Computed values

With HSE06, we obtain for Sr5Bi2Te2S6 in P-3m1 a theoretical least direct gap of 1.77 eV.

With HSE06, we obtain for Mg$_{2}$SnSiN$_{4}$ in I-42m a theoretical least direct gap of 3.18 eV.

Calculations on Pb7Bi4Se13 in C2/m with HSE06 yield a theoretical least direct gap of 0.95 eV. In experiments on Pb7Bi4Se13 (C2/m), the band gap is 0.29 eV (monoclinic).

With HSE06, we obtain for Hf$_{2}$(CN$_{2}$)N$_{2}$ in P-3m1 a theoretical least direct gap of 3.84 eV, a density of 8.19 g/cm³ and an energy above competing phases of -7 meV/atom.

With HSE06, we obtain for CsSmCdSe$_{3}$ in Cmcm (remark: 4f levels left out) a theoretical least direct gap of 3.04 eV. In experiments on it, the band gap is 2.47 eV (single crystal, (010) face).

With HSE06, we obtain for Ag2MgSiTeS3 in Cm a theoretical least direct gap of 2.05 eV.

With HSE06, we obtain for SiSe in P2$_{1}$/c a theoretical least direct gap of 1.03 eV.

With HSE06, we obtain for wurtzite GaAs in P63mc a theoretical least direct gap of 1.44 eV. In experiments on GaAs (F-43m), the band gap is 1.35 eV (direct).

With HSE06, we obtain for NaInGeSe4 in I-4 a theoretical least direct gap of 2.70 eV.

Calculations on Ca$_{2}$HfO$_{4}$ in Pbam with HSE06 yield a theoretical least direct gap of 5.47 eV.

With HSE06, we obtain for Cu$_{2}$In$_{2}$SeS$_{3}$ in C2 a theoretical least direct gap of 1.18 eV, a theoretical band gap with spin-orbit coupling of 1.17 eV, a density of 4.94 g/cm³ and an energy above competing phases of 4 meV/atom. Experimentally, CuInS1.5Se0.5 (alloy, I-42d) has a band gap of 1.3 eV (film, spray pyrolysis).

Calculations on Ga2GeS in I-42d with HSEsol yield a theoretical least direct gap of 1.61 eV, a density of 4.69 g/cm³ and an energy above competing phases of 20 meV/atom.

With HSE06, we obtain for BaSrGdBiO$_{6}$ in P-1 a theoretical least direct gap of 3.78 eV and a theoretical band gap with spin-orbit coupling of 3.54 eV.

Calculations on Cu$_{2}$MgSiS$_{4}$ in I-42m with HSE06 yield a theoretical least direct gap of 3.02 eV. Experimentally, Cu2MgSiS4 (orthorhombic, Pmn21) has a band gap of 3.2 eV.

Calculations on hexagonal YSF with HSE06 yield a theoretical least direct gap of 4.36 eV and a theoretical band gap with spin-orbit coupling of 3.53 eV.

With HSE06+D3, we obtain for kesterite-type Ag2ZnGeS4 a theoretical least direct gap of 2.28 eV, a density of 4.80 g/cm³ and an energy above competing phases of -18 meV/atom. In the lab, Ag2ZnGeS4 (tetragonal) shows a density of 4.6799 g/cm³ (calculated from X-ray cell). In the lab, Ag2ZnGeS4 (tetragonal, I-42m) shows a band gap of 2.5 eV.

Calculations on Ac$_{2}$GeO$_{5}$ in Pnma with HSE06 yield a theoretical least direct gap of 5.21 eV.

With HSE06, we obtain for CaV$_{2}$O$_{6}$ in C2/m a theoretical least direct gap of 4.44 eV.

Calculations on KPrSiSe$_{4}$ in P2$_{1}$ with HSE06 (remark: 4f levels left out) yield a theoretical least direct gap of 3.09 eV.

With HSE06, we obtain for CuCd$_{2}$GaTe$_{4}$ in I-4 a theoretical least direct gap of 1.31 eV.

With HSE06, we obtain for CaMoO$_{4}$ in C2/m a theoretical least direct gap of 5.67 eV, a density of 3.28 g/cm³ and an energy above competing phases of 25 meV/atom. Experiment gives CaMoO4 (I41/a) a band gap of 4.76 eV (single crystal, optical absorption edge). Experiment gives CaMoO4 (tetragonal 4/m, I41/a) a density of 4.255 g/cm³ (single crystal).

Calculations on Hf$_{2}$(PO$_{4}$)$_{2}$(SeO$_{4}$) in Pc with HSE06 yield a theoretical least direct gap of 5.60 eV.

With HSE06, we obtain for chalcopyrite CuGaTe$_{2}$ a theoretical least direct gap of 1.40 eV. Experiment gives CuGaTe2 (I-42d) a band gap of 1.23 eV (chalcopyrite).

Calculations on HfZrO$_{4}$ in P2$_{1}$/c with HSE06 yield a theoretical least direct gap of 5.39 eV and a theoretical band gap with spin-orbit coupling of 5.38 eV.

With HSE06, we obtain for MgHfO$_{3}$ in R3c a theoretical least direct gap of 6.93 eV, a density of 7.32 g/cm³ and an energy above competing phases of 29 meV/atom.

With r2SCAN, we obtain for Ca$_{3}$Co$_{2}$O$_{6}$ in R-3c a theoretical least direct gap of 0.24 eV. Experiment gives Ca3Co2O6 (R-3c) a band gap of 1.55 eV (film, 100 nm, optical absorption).

With HSE06, we obtain for Cs$_{2}$SiS$_{3}$ in C2/m a theoretical least direct gap of 4.08 eV and a theoretical band gap with spin-orbit coupling of 4.04 eV.

Calculations on urea (CH$_{4}$ON$_{2}$) in P-42$_{1}$m with HSE06 yield a theoretical least direct gap of 6.65 eV. In the lab, CH4ON2 (P-421m) shows an optical gap of 6.18 eV (optical data).

With r2SCANh, we obtain for GaAl$_{2}$Sb$_{3}$ in Cc a theoretical least direct gap of 1.71 eV, a theoretical band gap with spin-orbit coupling of 1.48 eV, a density of 4.66 g/cm³ and an energy above competing phases of 4 meV/atom.

Calculations on AgGaAl$_{4}$S$_{8}$ in P-42m with HSE06 yield a theoretical least direct gap of 3.24 eV.

Calculations on Rb2MgGeTe4 in I-42m with HSE06 yield a theoretical least direct gap of 1.72 eV.

Calculations on Cu2In2Te3S in C2 with r2SCAN+rVV10 yield a theoretical least direct gap of 0.43 eV.